Simulation summary

WMoS$_2$Te$_2$ [P3m1], +1.6% strain applied along the [1$\bar{1}$00] axis; HSE06@PBE; computed E$_g$^dir: 1.795 eV
Si$_2$CGe [P3m1], -3.6% strain applied along the [0001] axis; r²SCAN; volume: 14.9 Å³/atom
GaBNAs [P-6m2], at 2 GPa; PET-MAD-S 1.6+D3(BJ) (machine-learned potential); volume: 16.2 Å³/atom
MgZnO$_2$ [P3m1], -2% strain applied along the [0001] axis; PET-OMat-S+D3(BJ) (machine-learned potential); volume: 11.9 Å³/atom
trigonal Al4TeSeS2 [P3m1]; MACE-MPA-0+D3(BJ) (machine-learned potential); compression modulus: 27 GPa
Pt$_7$Rh [P4/mmm]; GGA-PBEsol; volume: 15.0 Å³/atom
LaIr$_3$ [R$\bar{3}$m], 12 GPa; r²SCAN; computed bandgap energy: 0.00 eV; vs lab value: LaIr3 (R-3m) at ambient pressure: band gap 0 eV (a metal, no gap)
Nd$_3$NiGe$_2$ [Pnma]; GGA-PBE; volume: 24.7 Å³/atom
ZrNb$_5$CN$_5$ [P4mm], +1.6% strain applied along the [001] axis; GGA-PBEsol; a: 3.109 Å; lattice constant c: 13.50 Å; crystal density: 8.115 g/cm3; mean nearest-neighbour (NN) spacing: 2.192 Å; minimum first-shell distance around C: 2.167 Å; first-shell C bond distance (max.): 2.200 Å
La2Ag4ZnPb [R-3m]; GGA-PBE; computed bandgap energy: 0.00 eV
TaCo$_{15}$Al$_4$ [P4/mmm]; GGA-PBE; largest atomic spin magnetic moment: 1.690 Bohr magnetons
Ge$_2$Ga$_2$Se$_5$ [P$\bar{3}$m1]; DFT-LDA (remark: without LO-TO splitting); maximum zone-center phonon frequency (no LO-TO splitting): 233 1/cm